Computed values

With DFT-LDA, we obtain for NbNi2Al3 in P4/mmm, no. 123 a volume of 12.9 Å3/atom.
Calculations on Pd2BiSbAs2 in P2_1, no. 4 with r²SCAN yield a volume of 21.3 Å3/atom.
Calculations on bcc Ar in Im-3m, no. 229 with r2SCAN+D3(BJ) yield a volume of 38.1 Å3/atom.
With GGA-PBEsol, we obtain for CoRh2Al2 in I4/mmm, no. 139 a volume of 13.2 Å3/atom.
Calculations on Ti6Ga2Se in Fm-3m, no. 225 with optB88-vdW yield a volume of 18.2 Å3/atom.
Calculations on Cr6AgSe8 in R-3, no. 148 with SevenNet-l3i5 (machine-learned potential) yield a volume of 18.8 Å3/atom.
Calculations on Pd6CuAuIn2 in P-1 (+1.6% biaxial strain in the (001) plane) with r²SCAN yield a volume of 16.0 Å3/atom.
Calculations on AgPbOBr in P4/nmm, no. 129 (at 3 GPa) with rVV10 yield a volume of 24.0 Å3/atom.
With r²SCAN, we obtain for CuSn in I4/mmm a volume of 19.2 Å3/atom. As measured, CuSn (P63/mmc) has a volume of 19.33 Å³/atom (diffraction).
Calculations on Rh2NiCuAl4 in Amm2, no. 38 with r²SCAN yield a volume of 12.8 Å3/atom.
Calculations on SmAg2Zn in C2/c with MACE-MPA-0 (machine-learned potential) yield a volume of 21.0 Å3/atom.
With GGA-PBEsol, we obtain for RuPd3Ge2Si2 in P4mm, no. 99 a volume of 14.4 Å3/atom.